First-principles data

Crystal	Symmetry	Case	Functional	Result	measured
ordered Hf0.25Zr0.25Ti0.5Se2	No. 21	ε_biax = -1.5% in the (010) plane	DFT-r2SCAN	unit-cell parameter a 7.261 angstrom; lattice constant b 11.20 angstrom; cell length c 7.263 angstrom; ρ_calc 5.608 g/cm3; mean nearest-neighbour distance 2.555 angstrom; shortest center-to-vertex distance in the Ti coordination polyhedron 2.534 angstrom	-
gold tin antimonide AuSn2Sb2	No. 21	-	DFT-r2SCAN	unit-cell parameter a 6.406 angstrom; lattice constant b 12.40 angstrom; cell length c 6.654 angstrom; ρ_calc 8.518 g/cm3; mean nearest-neighbour distance 2.832 angstrom; shortest center-to-vertex distance in the Sb coordination polyhedron 2.832 angstrom	-
CdI2-type MgI2	-	-	PBE+D3(BJ)	unit-cell parameter a 4.121 angstrom; cell length c 6.826 angstrom; ρ_calc 4.600 g/cm3; mean nearest-neighbour distance 2.910 angstrom; shortest center-to-vertex distance in the I coordination polyhedron 2.910 angstrom; d_max from I to its first coordination shell 2.910 angstrom	a = 4.148, c = 6.894 Å (hexagonal), density = 4.43 g/cm³ (298 K)
In2CTe	No. 160	-	DFT-PBE	unit-cell parameter a 4.013 angstrom; cell length c 22.11 angstrom; ρ_calc 5.967 g/cm3; mean nearest-neighbour distance 2.395 angstrom; shortest center-to-vertex distance in the In coordination polyhedron 2.201 angstrom; d_max from In to its first coordination shell 2.342 angstrom	-
strontium nickel tin oxide Sr2NiSn3O9	No. 42	-	PBE+U	unit-cell parameter a 8.094 angstrom; lattice constant b 24.45 angstrom; cell length c 8.112 angstrom	-
lanarkite (Pb2SO5)	-	ε_biax = +1% in the (001) plane	DFT-r2SCAN	unit-cell parameter a 13.92 angstrom; lattice constant b 5.757 angstrom; cell length c 7.062 angstrom; ρ_calc 6.887 g/cm3; mean nearest-neighbour distance 1.791 angstrom; shortest center-to-vertex distance in the S coordination polyhedron 1.479 angstrom	Pb2SO5 (C2/m): a = 13.746, b = 5.696, c = 7.066 Å (on the paper's own axes); unstrained Pb2SO5 (monoclinic, C2/m): density = 7.02 g/cm³ (calculated from X-ray cell)
cadmium zinc nitride Cd2ZnN2	No. 139	-0.75% axial strain in the [110] direction	DFT-PBEsol	unit-cell parameter a 3.373 angstrom; cell length c 12.70 angstrom; ρ_calc 7.314 g/cm3; mean nearest-neighbour distance 2.057 angstrom; shortest center-to-vertex distance in the Zn coordination polyhedron 1.839 angstrom; d_max from Zn to its first coordination shell 1.839 angstrom	-
Si2C	No. 156	external pressure of 2 GPa	DFT-PBEsol	unit-cell parameter a 3.042 angstrom; cell length c 18.61 angstrom; ρ_calc 3.036 g/cm3; mean nearest-neighbour distance 1.977 angstrom; shortest center-to-vertex distance in the Si coordination polyhedron 1.867 angstrom; d_max from Si to its first coordination shell 2.566 angstrom	-